{"formula": "Mg4PdAg5", "sg": "C2/m", "xc": "DFT-r2SCAN", "unscreened free-carrier plasma energy ħω_p [eV]": 7.65, "lowest unscreened intraband plasma energy over electric-field directions [eV]": 7.29, "first (lowest) plasmon energy [eV]": 7.58, "plasmonic figure of merit −ε′/ε″ at 633 nm": 3.3, "solar absorptance of an opaque sample [%]": 16, "VLT (10 nm film) [%]": 47}
{"formula": "PtCa₂Ge", "sg": "Amm2, no. 38", "xc": "DFT-r2SCAN", "Im ε_inter at ħω = 0.5 eV": 13, "Im ε_inter at ħω = 0.75 eV": 8.4, "Im ε_inter at ħω = 1 eV": 8.5, "Im ε_inter at ħω = 1.25 eV": 13, "Im ε_inter at ħω = 1.5 eV": 14, "Im ε_inter at ħω = 2 eV": 13}
{"formula": "Ag₂Rb₄SbAs", "sg": "Amm2, no. 38", "case": "121Sb Mössbauer spectroscopy", "xc": "r²SCAN+rVV10", "Sb IS vs. InSb [mm/s]": 1.16, "quadrupolar coupling constant at the Sb nucleus [mm/s]": 4.30, "principal EFG component V_zz at the Sb site [×10²¹ V/m²]": -9.80, "quadrupole asymmetry parameter for antimony": 0.44}
{"formula": "Ca2LaPd4Ga2", "sg": "C2/m", "xc": "DFT-r2SCAN", "magnitude of C_Q(La) [MHz]": 65.9, "highest pure quadrupole resonance frequency of lanthanum [MHz]": 13.9, "principal EFG component V_zz at the Ga site [×10²¹ V/m²]": 9.17, "quadrupole asymmetry parameter for gallium": 0.17, "magnitude of C_Q(Ga) [MHz]": 37.9, "highest pure quadrupole resonance frequency of gallium [MHz]": 19.0}
{"formula": "Be₂TiScSi₂", "sg": "P3̄m1, no. 164", "xc": "DFT-r2SCAN", "reflectivity (450 nm) [%]": 47, "reflectivity (550 nm) [%]": 49, "reflectivity (633 nm) [%]": 49, "reflectivity (650 nm) [%]": 49}
{"formula": "ZnK₃F₅", "sg": "I4/mcm, no. 140", "xc": "DFT-r2SCAN", "density of states effective mass for electrons [m₀]": 0.63, "300 K effective density of conduction-band states N_C [cm⁻³]": 1.2e+19, "splitting between the lowest and second-lowest conduction bands [eV]": 1.85, "m_h* [m₀]": 7.1, "m_h* (DOS) [m₀]": 23, "effective density of states at the valence band edge at 300 K [cm⁻³]": 2.8e+21}
{"formula": "La3Au4Al7", "sg": "C2/m", "xc": "DFT-r2SCAN", "avg. Bader vol. (La) [Å³]": 21.6, "avg. Bader vol. (Au) [Å³]": 32.5, "avg. Bader vol. (Al) [Å³]": 13.6}
{"formula": "Sr2IrSnN", "sg": "P4/mmm", "xc": "DFT-r2SCAN", "bandwidth of hyperbolic dispersion [eV]": 0.00, "interband ε_2 averaged over 800–2500 nm": 38}
{"formula": "NaYb(CO3)F2", "sg": "Pnma", "xc": "DFT-r2SCAN", "formation energy per atom [eV atom⁻¹]": -2.8}
{"formula": "TaNiSr₂O₆", "sg": "I4/m, no. 87", "xc": "r²SCAN+U", "shear elastic modulus [GPa]": 78.8, "Young modulus [GPa]": 203, "Poisson coefficient": 0.29, "theoretical density [g/cm^3]": 7.03, "bulk modulus −V(∂P/∂V) [GPa]": 158, "elastic anisotropy index Aᵁ": 0.23}
{"formula": "Ce₅Li₅Si₄N₁₂", "sg": "P4̄b2, no. 117", "xc": "DFT-r2SCAN", "saturation magnetisation μ_0M_s [T]": 0.18}
{"formula": "C₁₂H₁₇ClFNO", "sg": "P2₁, no. 4", "xc": "r²SCAN+rVV10", "nearest-neighbour bond length d(H–O) [Å]": 0.98, "nearest-neighbour bond length d(H–N) [Å]": 1.03, "nearest-neighbour bond length d(C–H) [Å]": 1.08, "nearest-neighbour bond length d(C–F) [Å]": 1.36, "NN C–C separation [Å]": 1.38, "nearest-neighbour bond length d(H–Cl) [Å]": 2.09}
{"formula": "K2NiF4-type Ca₂SiO₄", "xc": "DFT-r2SCAN", "shear elastic modulus [GPa]": 112, "Young modulus [GPa]": 276, "Poisson coefficient": 0.23, "theoretical density [g/cm^3]": 3.86, "bulk modulus −V(∂P/∂V) [GPa]": 172, "elastic anisotropy index Aᵁ": 0.16, "observed": "Ca2SiO4 (P21/c): bulk modulus = 103 GPa (powder); Ca2SiO4 (phase not stated): Young's modulus = 140 GPa; Ca2SiO4 (α'): density = 3.31 g/cm³"}
{"formula": "MnP-type RhSb", "xc": "DFT-r2SCAN", "bulk resistivity times mean free path along the axis where the product is largest [×10⁻¹⁶ Ω m²]": 22.7}
{"formula": "IrCuAl2", "sg": "Cmme", "xc": "DFT-r2SCAN", "avg. Bader vol. (Ir) [Å³]": 28.2, "avg. Bader vol. (Cu) [Å³]": 14.3, "avg. Bader vol. (Al) [Å³]": 5.3}
{"formula": "Pt2CuB2", "sg": "I4/mmm", "xc": "DFT-r2SCAN", "g(E_F) [per eV per atom]": 0.18}